G₀W₀@r2SCAN, before the exciton predicts that Li3Ga2AlO6 (C2/m) has a calculated G₀W₀ quasiparticle gap (excitonic effects neglected) of 7.59 eV.
r2SCAN predicts that FeCo7 (R-3m) has a net spin moment of 1.90 μB/atom.
PBE predicts that MgRu2U (Fm-3m) has a maximum on-site magnetic moment of 1.24 μ_B, a net magnetization of 0.20 T, an absolute spin polarisation at the Fermi level of 69 % and an energy gain of the FM state over the most stable alternative spin configuration of 33.4 meV per magnetic atom.
PBE predicts that K3NbO4 (I-43m) has a theoretical density of 2.90 g cm⁻³, a decomposition energy ΔE_d (compound minus competing phases) of -12 meV atom⁻¹ and a cohesive energy per atom of 4.89 eV atom⁻¹.
r2SCAN gives Co2Gd (Fd-3m) a calculated energy band gap of 0.00 eV.
HSE06 predicts that Li2CO3 (P42mc) has an E_f of -1.96 eV atom⁻¹. When Li2CO3 (C2/c) is measured, the formation enthalpy is -1215.9 kJ/mol (298 K).
G₀W₀@r2SCAN predicts that NiPS (P21/c) (start: r²SCAN) has a G0W0-corrected r2SCAN minimum direct band gap of 0.93 eV.
r2SCAN gives C2FeGd (Amm2) a theoretical density of 7.71 g cm⁻³, a cohesive energy per atom of 6.21 eV atom⁻¹ and a N(E_F) of 0.09 per eV per atom.
r2SCAN+D3 gives zirconium diiodide (ZrI2) (C2/m) a mean atomic volume of 33.3 Å³/atom. In the lab, ZrI2 (P21/m) shows a volume of 31.61 Å³/atom (diffraction).
PBEsol gives KIr4O8 (F-43m) a net spin moment of 0.04 μB/atom.
r2SCAN+U gives Cd4CoI10 (I-4) a mean atomic volume of 63.4 Å³/atom.
AFQMC on cohesion (with the RPA's size correction) gives cesium borohydride (CsBH4) (F-43m) a cohesive energy from auxiliary-field quantum Monte Carlo of 3.16 eV atom⁻¹ and a ratio of the correlation contribution to the total cohesive energy of 22 %.
HSE06 predicts that Cs2I4Sr (I4/mmm) has a calculated energy band gap of 4.73 eV.
r2SCAN predicts that Ac2CaP2 (P4/nmm) has a theoretical density of 5.39 g cm⁻³ and a cohesive energy per atom of 4.57 eV atom⁻¹.
r2SCAN gives ordered Cs0.5Li1.5CdSe2 (P-3m1) an E_f of -1.16 eV atom⁻¹.
r2SCAN predicts that As2Sn3 (R-3m) has an E_f of -0.03 eV atom⁻¹.
r2SCAN+rVV10 gives GaGeTe (R-3m) a theoretical density of 5.40 g cm⁻³, a decomposition energy ΔE_d (compound minus competing phases) of -3 meV atom⁻¹ and a cohesive energy per atom of 3.48 eV atom⁻¹. When GaGeTe (R-3m) is measured, the density is 5.46 g/cm³ (rhombohedral, calculated from lattice parameters, X-ray).
r2SCAN predicts that Fe4Co5Ge3 (Imm2) has a maximum on-site magnetic moment of 3.00 μ_B, a net magnetization of 1.44 T, an absolute spin polarisation at the Fermi level of 93 % and an energy gain of the FM state over the most stable alternative spin configuration of 93 meV per magnetic atom.
vdW-DF-cx gives lutetium oxyfluoride (LuOF) (P4/nmm) a net spin moment of 0.00 μB/atom.
DD-r2SCANH with spin-orbit coupling predicts that ClF6Ga2Tl (Cm) has an excess of the smallest direct bandgap over the fundamental bandgap at the DD-r2SCANH level of 0.00 eV.
r2SCAN+U gives MnTcI2Br4 (C2) an E_f of -0.73 eV atom⁻¹.
DFT (HSE06) predicts that MgCoFe4O8 (R3m) has a HSE06 generalized Kohn–Sham gap underlying the G₀W₀ calculation of 2.08 eV.
r2SCAN+rVV10 gives Be3CuK2P3 (P63mc) a net spin moment of 0.00 μB/atom.
r2SCAN gives PbPt3Se5 (P31m) a theoretical density of 9.99 g cm⁻³, a decomposition energy ΔE_d (compound minus competing phases) of 54 meV atom⁻¹, a cohesive energy per atom of 4.04 eV atom⁻¹ and a N(E_F) of 0.31 per eV per atom.